Simulation summary

- In2N5Sc3, (100)-oriented film, about 9 Å thick ({211} on the underlying cubic axes), with Al for the outermost Sc: GGA-PBE IP 4.55 eV
- zinc-blende GaAs (F-43m), (110) surface, 10.0 Å film: GGA-PBE computed E_gap 0.80 eV; vs measured: bulk GaAs (cubic, F-43m): band gap 1.42 eV (direct)
- AlAsGaSb (P3m1): r²SCAN (remark: doubtful: it includes the strain energy of another functional's geometry) heat of formation -0.36 eV/atom
- Al3As4Bi2Ga3 (Cm), neutral gallium on the arsenic site (site 2 of 2), 48-atom cell, from the pure elements: r²SCAN (remark: doubtful) formation energy E_f 2.15 eV
- Sn3GeO4 (P21): revTPSS computed minimum direct band gap 1.432 eV
- CNb (F-43m), (1 1 0)-oriented surface, 3.4 Å film: rev-vdW-DF2 workfunction 4.50 eV; vs measured: CNb (Fm-3m): work function 4.1 eV
- InTaS2Se2 (Pm), sheet, 1 layer: LDA (remark: doubtful) IP 5.80 eV
- CdHgSe2 (P3m1), (11-20)-oriented surface, 4.4 Å film: RPBE conduction band minimum below the vacuum level 3.85 eV
- Al5CoNi4 (P4/mmm), (1 1 0)-oriented surface, 6.0 Å film: GGA-PBEsol near-Fermi-level density of states (DOS, window half-width ≈ 0.2 eV) 0.534 states/eV per atom
- Ge2Si4Ta3 (C2), (0 0 1)-oriented surface, 13.3 Å film: r²SCAN+rVV10 near-Fermi-level density of states (DOS, window half-width ≈ 0.2 eV) 0.614 states/eV per atom
- BiSb3Se3Te3 (Cm), neutral native tellurium interstitial, 30-atom cell, from the pure elements: PET-OMat-S+D3(BJ) (machine-learned potential) formation energy E_f 1.68 eV
- zinc-blende InSb (F-43m): LDA lattice parameter a 6.461 Å, theoretical density 5.826 g/cm^3, average nearest-neighbor distance ⟨d_NN⟩ 2.798 Å, minimum nearest-neighbour distance 2.798 Å; vs measured: a = 6.479 Å (298 K), density 5.789 g/cm³ (cubic, single crystal, 298 K)
- Fe3W (Fm-3m): GGA-PBEsol near-Fermi-level density of states (DOS, window half-width ≈ 0.4 eV) 0.888 states/eV per atom, electron spin polarization in an energy window around E_F 1.57 %, G_VRH 78.77 GPa, E_VRH 213.5 GPa, largest normal-mode wavenumber at the simulation cell's Brillouin-zone center 250.7 cm⁻¹, maximum local spin moment 2.492 μB
- GeSn (Pmm2), (1 0 0)-oriented surface, 15.3 Å film, hydrogen-capped: LDA workfunction 4.53 eV
- Ir2Pd3 (Immm), (0 0 1)-oriented surface, 13.6 Å film: PET-OMat-S (machine-learned potential) surface energy γ 1.62 J/m^2
- Bi2S3Sb2Te3 (Cm), neutral tellurium on the sulfur site (site 3 of 3), 30-atom cell: r²SCAN+D3(BJ) average outward breathing displacement of the defect's nearest neighbours 0.114 Å, displacement d_max of the most displaced host atom 0.128 Å